Calculated properties

At the SevenNet-l3i5+D3(BJ) (machine-learned potential) level, zinc-blende indium phosphide (F-43m) (-1.2% biaxial strain in the (001) plane) shows a volume of 25 Å³ per atom. As measured, unstrained InP (F-43m) has a volume of 25.27 Å³/atom (diffraction).
According to GGA-PBE, InGaN2 (P63mc) (at 6 GPa) has a volume of 13 Å³ per atom.
According to GGA-PBE, rock-salt barium sulfide (Fm-3m) has a volume of 33 Å³ per atom. Experimentally, it has a volume of 32.58 Å³/atom (diffraction).
At the SevenNet-l3i5+D3(BJ) (machine-learned potential) level, the mercury zinc selenide HgZnSe$_{2}$ (R3m) shows a volume of 26 Å³ per atom.
According to SevenNet-0 (machine-learned potential), InGaBAs$_{3}$ (P3m1) has a volume of 22 Å³ per atom.
At the PET-MAD-S 1.6 (machine-learned potential) level, Cd3SeTe2 (P3m1) (-2.4% uniaxial strain along [0001]) shows a volume of 33 Å³ per atom.
According to CHGNet 0.3.0 (machine-learned potential), the vanadium tungsten oxide VWO$_{5}$ (I4mm) (at 2.5 GPa) has a volume of 17 Å³ per atom.
At the SevenNet-0+D3(BJ) (machine-learned potential) level, HZO (P-4m2) (-1% biaxial strain in the (001) plane) shows a volume of 11 Å³ per atom.